DFT results

compound & symmetry & theory & volume per atom [A^3/atom] & experiment \\
\hline
AcAlF$_{6}$ & R-3m & HSE06 hybrid DFT & 12.3 & - \\
LaRh$_{2}$B$_{2}$C & I4/mmm & r2SCAN meta-GGA & 13.0 & - \\
LiFe$_{6}$Ge$_{4}$ & R-3m & r2SCAN meta-GGA & 13.1 & volume = 13.13 Å³/atom (diffraction) \\
LuMnB$_{2}$ & Pnma & r2SCAN meta-GGA & 11.5 & - \\
ordered Na$_{0.6}$Li$_{1.4}$S & I4mm & r2SCAN+rVV10 & 16.4 & - \\
AgAuF4 & I4/mcm & r2SCAN meta-GGA & 14.7 & volume = 15.12 Å³/atom (diffraction) \\
LaRh$_{4}$P$_{12}$ & Im-3 & r2SCAN meta-GGA & 15.7 & - \\
perite PbBiO$_{2}$Cl & - & DFT (PBE) & 20.6 & volume = 19.49 Å³/atom (diffraction) \\
Sr$_{3}$CaB$_{8}$O$_{16}$ & P1 & r2SCAN meta-GGA & 9.9 & - \\
KSbSe$_{2}$S & P2$_{1}$ & r2SCAN+rVV10 & 32.0 & - \\
KGaSnSe$_{4}$ & P2 & r2SCAN meta-GGA & 31.4 & - \\
BrCl (bromine chloride) & P-1 & r2SCAN+rVV10 & 29.0 & - \\
NH4H2PBr2 & C2/m & r2SCAN+D4 & 15.2 & - \\
Ba$_{9}$Mn$_{2}$O$_{9}$ & I4/mmm & r2SCAN meta-GGA & 21.1 & - \\
Li2Sr2Te3 & R-3m & DFT (PBE) & 31.6 & - \\
body-centered cubic metallic lithium & - & r2SCAN meta-GGA & 21.0 & volume = 21.05 Å³/atom (20 K, diffraction) \\
La$_{2}$O$_{3}$ (lanthanum(III) oxide) & R-3m & r2SCAN meta-GGA & 19.5 & La2O3 (Ia-3): volume = 18.62 Å³/atom (diffraction) \\
TiNb$_{2}$MoN$_{4}$ & R-3m & DFT (PBE) & 10.3 & - \\
Li$_{7}$SiF$_{3}$ & P4/mmm & r2SCAN meta-GGA & 11.8 & - \\
RbNiWCl$_{6}$ & P222$_{1}$ & r2SCAN+U+rVV10 & 27.6 & - \\
RbScTiO$_{4}$ & P-1 & r2SCAN+rVV10 & 14.2 & - \\
TiTcO$_{4}$ & Cmmm & r2SCAN+U & 10.8 & - \\
CrGe & Pnma & r2SCAN meta-GGA & 15.2 & - \\
La$_{2}$GeAs & Cmcm & r2SCAN+rVV10 & 28.4 & - \\